{"compound": "Mg3Zn5O8", "space_group": "Pm", "system": "-1% uniaxial strain along [001]", "method": "DFT-PBEsol", "volume per atom [Å³/atom]": 11.8}
{"compound": "GeS₂", "system": "2D sheet", "method": "DFT-PBE", "lowest optical-branch frequency at the BZ center (negative for an imaginary mode) [1/cm]": 123.7}
{"compound": "GaSe", "space_group": "P-6m2", "experiment": "band gap = 2.03 eV (300 K, quoted from Bube 1960)", "method": "PBE+D3(BJ)", "calculated bandgap energy [eV]": 0.77}
{"compound": "AlSc4N5", "space_group": "I4/m", "method": "DFT (r2SCAN)", "lowest optical-branch frequency at the BZ center (negative for an imaginary mode) [1/cm]": -86.23}
{"compound": "trigonal AsIn₃P₂", "space_group": "P3m1", "method": "SevenNet-l3i5 (machine-learned potential)", "volume per atom [Å³/atom]": 27.5}
{"compound": "monoclinic IrO₄Ti", "space_group": "P2₁/c", "method": "DFT-PBEsol", "min. O–1NN distance [angstrom]": 1.936, "first-shell O bond distance (max.) [angstrom]": 2.015}
{"compound": "tetragonal As₂CuNiSr", "space_group": "I4̄m2", "system": "+3% uniaxial strain along [100], other dimensions held", "method": "DFT-PBEsol", "avg. NN distance r_NN [angstrom]": 2.570, "min. As–1NN distance [angstrom]": 2.393, "first-shell As bond distance (max.) [angstrom]": 2.439}
{"compound": "hexagonal BrPTi", "space_group": "P6̄m2", "system": "-1.5% biaxial strain in the (0001) plane", "method": "rVV10", "remark": "doubtful: the gap is so narrow that the bands may be crossed or inverted", "calculated bandgap energy [eV]": 0.10}
{"compound": "monoclinic C₅Ta₄W", "space_group": "C2/m", "method": "DFT-PBEsol", "ΔE_f [eV per atom]": -0.51}
{"compound": "hexagonal C₃Mo₂SiZr₂", "space_group": "P6₃mc", "system": "-3% uniaxial strain along [0001], other dimensions held", "method": "DFT (r2SCAN)", "DOS near E_F (about ±0.4 eV) [states/eV per atom]": 0.335, "elastic strain energy [meV/atom]": 14.26, "applied uniaxial stress (σ > 0 for tension) [GPa]": -12.05}
{"compound": "orthorhombic Cu₄In₃Sn", "space_group": "Pmm2", "system": "-1.2% uniaxial strain along [001]", "method": "DFT-PBE", "remark": "doubtful", "elastic strain energy [meV/atom]": 0.866}
{"compound": "Ca2AlBiO6", "space_group": "Fm-3m", "system": "at 6 GPa", "method": "CHGNet 0.3.0 (machine-learned potential)", "volume per atom [Å³/atom]": 12.1}
{"compound": "Zr4Se3S", "space_group": "Pm-3m", "method": "DFT-PBE", "crystallographic density D_x [g/cm³]": 6.590, "avg. NN distance r_NN [angstrom]": 2.713, "a [angstrom]": 5.426, "average nearest-neighbor distance at the 6-coordinate Zr site [angstrom]": 2.713}
{"compound": "GeSi5N8", "space_group": "Pm", "system": "+2.25% shear strain between [010] and [001]", "method": "DFT (LDA)", "calculated bandgap energy [eV]": 3.96}
{"compound": "tetragonal AsIn₅Sb₄", "space_group": "P4/mmm", "method": "optB86b-vdW", "remark": "doubtful", "DOS near E_F (about ±0.2 eV) [states/eV per atom]": 0.505}
{"compound": "orthorhombic AlO₆Pb₂V", "space_group": "Amm2", "method": "DFT-PBEsol", "directional harmonic mean hole mass ⟨1/m_h*⟩⁻¹ [m_e]": 0.370}
{"compound": "Al3Ga5O12", "space_group": "P1", "method": "DFT-PBE", "volume per atom [Å³/atom]": 9.3}
{"compound": "rhombohedral LiNaNbO₆Ta", "space_group": "R3", "system": "+2.4% biaxial strain in the (0001) plane", "method": "DFT-PBE", "volume per atom [Å³/atom]": 12.1}
{"compound": "pyrochlore In₂O₇Si₂", "system": "on the lattice of In2Ge2O7", "method": "DFT (r2SCAN)", "directional harmonic mean hole mass ⟨1/m_h*⟩⁻¹ [m_e]": 1.788}
{"compound": "trigonal GaIn₃N₄", "space_group": "P3m1", "method": "DFT-PBEsol", "a [angstrom]": 3.448, "lattice constant c [angstrom]": 11.24, "crystallographic density D_x [g/cm³]": 6.747, "avg. NN distance r_NN [angstrom]": 2.072}
{"compound": "tetragonal Na₆O₅Pb", "space_group": "I4mm", "method": "PBE0@PBE", "calculated direct band gap [eV]": 3.203}
{"compound": "tetragonal Al₃Co₃Ti₂", "space_group": "P4̄m2", "system": "+1.5% biaxial strain in the (001) plane, other dimensions held", "method": "DFT-PBE", "avg. NN distance r_NN [angstrom]": 2.649, "min. Ti–1NN distance [angstrom]": 2.646, "first-shell Ti bond distance (max.) [angstrom]": 2.771}
{"compound": "rhombohedral CoMnNi₆", "space_group": "R3̄m", "method": "MEAM (force field)", "lowest optical-branch frequency at the BZ center (negative for an imaginary mode) [1/cm]": 86.63}
{"compound": "monoclinic Se₈Sn₂TiZr", "space_group": "P2/m", "system": "on the lattice of ZrTiSn2S8", "method": "DFT (r2SCAN)", "DOS near E_F (about ±0.4 eV) [states/eV per atom]": 0.203}